We ran optB86b-vdW on trigonal Sn2Sb2Se5 in P-3m1 and found that its volume is 27.1 A^3/atom.
When monoclinic NbTiCrSe4 in Cm is calculated with r2SCAN, the volume is 20.4 A^3/atom.
We ran r2SCAN+rVV10 on Y3InO6 in R-3 and found that its volume is 14.4 A^3/atom.
We ran r2SCAN+rVV10 on Cd2Zn2Te3Se in C2 and found that its volume is 29.6 A^3/atom.
We ran r2SCAN on tetragonal Al3CuNi4 in P4/mmm and found that its volume is 11.5 A^3/atom.
We ran r2SCAN+rVV10 on Ge4TeSe3 in R3m and found that its volume is 24.4 A^3/atom.
We ran r2SCAN+rVV10 on orthorhombic Sn2IrSr in Cmcm (spin polarization neglected) and found that its volume is 23.9 A^3/atom.
We ran r2SCAN on La4ZrN4 in R-3m and found that its volume is 19.0 A^3/atom.
We ran r2SCAN+rVV10 on monoclinic CdBaF4 in C2/c and found that its volume is 17.2 A^3/atom.
We ran r2SCAN on tetragonal CoLa2Sb4 in P-4m2 and found that its volume is 28.1 A^3/atom.
We ran r2SCAN+rVV10 on orthorhombic In2Ca5Sb6 in Pbam and found that its volume is 30.2 A^3/atom.
When rhombohedral IrLiF6 in R-3 is calculated with r2SCAN, the volume is 12.3 A^3/atom. In experiments on IrLiF6 (R-3), the volume is 12.60 Å³/atom (diffraction).
When LaY3Sc4O12 in Pm is calculated with r2SCAN+rVV10, the volume is 12.4 A^3/atom.
We ran r2SCAN on rhombohedral Zn2AgCs2 in R-3m and found that its volume is 42.3 A^3/atom.
When ZrPdSi in Pnma is calculated with r2SCAN, the volume is 16.4 A^3/atom.
When tetragonal PbAl2Te in I-42d is calculated with HSE06+D3, the volume is 29.6 A^3/atom.